DFT results

DFT (LDA) run on GaBiO4 (P3121) finished: theoretical energy gap = 0.98 eV
DFT (r2SCAN) run on InWO2 (R-3m) (remark: doubtful: it includes the strain energy of another functional's geometry) finished: formation energy per atom = -1.20 eV/atom
optB88-vdW run on FePS3 (C2/m), under biaxial strain of +1.2% in the (001) plane (remark: not the ground state) finished: net magnetic moment μ = 0.00 Bohr magnetons per atom
DFT (LDA) run on Hg2ZnTe3 (Imm2), under biaxial strain of +0.75% in the (010) plane finished: volume = 31.3 Å^3/atom
MACE-MPA-0 (machine-learned potential) run on HfWSe2Te2 (P2/m) finished: formation energy per atom = -0.54 eV/atom
DFT (PBE) run on CdHF (F-43m) (remark: doubtful) finished: lowest q = 0 optical phonon frequency ν_opt (minus sign if imaginary) = 193.9 1/cm
rev-vdW-DF2 run on h-BN (P63/mmc), +2% biaxial strain in the (0001) plane finished: lowest q = 0 optical phonon frequency ν_opt (minus sign if imaginary) = 41.15 1/cm
LAK run on RuRh (C2), at 8 GPa finished: theoretical energy gap = 0.00 eV
DFT (PBEsol) run on L21 Co2MnSi finished: volume = 10.7 Å^3/atom; vs expt.: volume 11.09 Å³/atom (diffraction)
GFN1-xTB (tight binding) run on Al5P3As2 (I-4m2) finished: C44 = 44.00 GPa, polycrystalline Poisson's ratio ν (Hill average) = 0.289, Vickers hardness (empirical model) = 5.090 GPa, polycrystalline longitudinal sound velocity = 6.244 km s⁻¹, transverse acoustic velocity vT in polycrystalline form = 3.399 km s⁻¹, Debye temperature from elastic constants = 406.0 K
optB88-vdW run on hexagonal Na3Sb (P63/mmc) finished: lowest q = 0 optical phonon frequency ν_opt (minus sign if imaginary) = 46.97 1/cm
DFT (PBE) run on YSc2In2N5 (P1) (remark: doubtful: it includes the strain energy of another functional's geometry) finished: formation energy per atom = -1.17 eV/atom